First-principles data

Within HSE06 hybrid DFT, cubic PbTiO3 [Pm-3m] is found to have a HSE06 conduction-band complexity factor of 11.7, a smallest principal electron effective mass (HSE06) of 0.73 m_e, a HSE06 electron effective mass along the heaviest direction of 0.73 m_e, a minimum vertical separation between the two lowest conduction bands near the CBM (HSE06) of 0.00 eV, an assured Fermi surface complexity factor for electrons from HSE06 of 5.7 and an assured electron density-of-states effective mass (HSE06) of 2.35 m_e.

TlNd3Te2 [C2/m] was studied in r2SCAN meta-GGA, where its shear modulus equals 28 GPa and its modulus of elasticity equals 73 GPa.

Bi2GaLa [P6/mmm] was studied in r²SCAN+rVV10, where its mean atomic volume equals 29.3 Å^3/atom. In the lab, it shows a volume of 29.10 Å³/atom (295 K, diffraction).

The (10-10) face of InLu4N3 [P63/mmc] was studied in r2SCAN meta-GGA, where its surface formation energy equals 1.42 J m-2.

CdMg3S4 [P-43m] was studied in r2SCAN meta-GGA, where its mean atomic volume equals 23.2 Å^3/atom.

Within r2SCAN meta-GGA, the neutral V(N) defect in ZrHf4N4 [I4/m] is found to have a change in total cell magnetization due to one vacancy of 0.00 Bohr magnetons.

The (104) face of Co2TmGe2 [I4/mmm] was studied in r2SCAN meta-GGA, where its surface formation energy equals 1.38 J m-2.

Within r²SCAN+rVV10, a neutral Te vacancy in ErAgTe2 [P-421m] (Te-rich) is found to have a formation energy of 2.99 eV.